According to DFT-r2SCAN, KAuS2 in Pmmm has a mean atomic volume of 26.2 Å3/atom. According to DFT-r2SCAN, normal spinel magnesium aluminium oxide (under biaxial strain of -2% in the (110) plane) (remark: without LO-TO splitting) has a highest optical phonon frequency at Γ of 801 cm^-1. In experiments on unstrained MgAl2O4 (cubic spinel, Fd-3m), the highest zone-centre phonon is 768 cm⁻¹ (single crystal, confocal Raman). According to r2SCAN+D3(BJ), VSnS3Se in Pm has a V-site bond length averaged over the 6 nearest neighbours of 2.436 angstrom. At the PBEsol+SOC level, Ru2Co3 in #12 shows a net spin moment of 0.86 μ_B/atom. At the DFT (LDA) level, ordered MgS0.5Te0.5 in #156 (uniaxial strain ∥ [0001]: -1%) shows a theoretical band-gap energy of 1.49 eV. At the DFT-PBEsol level, Ga2In2AsSb3 in R3m shows a density of states within about 0.2 eV of the Fermi energy of 0.075 states/eV per atom. According to DFT-r2SCAN, MgZn2S2Te in #44 (uniaxial strain ∥ [100]: -0.8%) has a mean κ_lat (T = 300 K) of 9.311 W m-1 K-1 and an isotropic average of the lattice thermal conductivity tensor at 300 K in the absence of isotopic disorder of 9.681 W m-1 K-1. At the DFT-PBEsol level, Ti5S4 in I4/m shows a theoretical band-gap energy of 0.00 eV.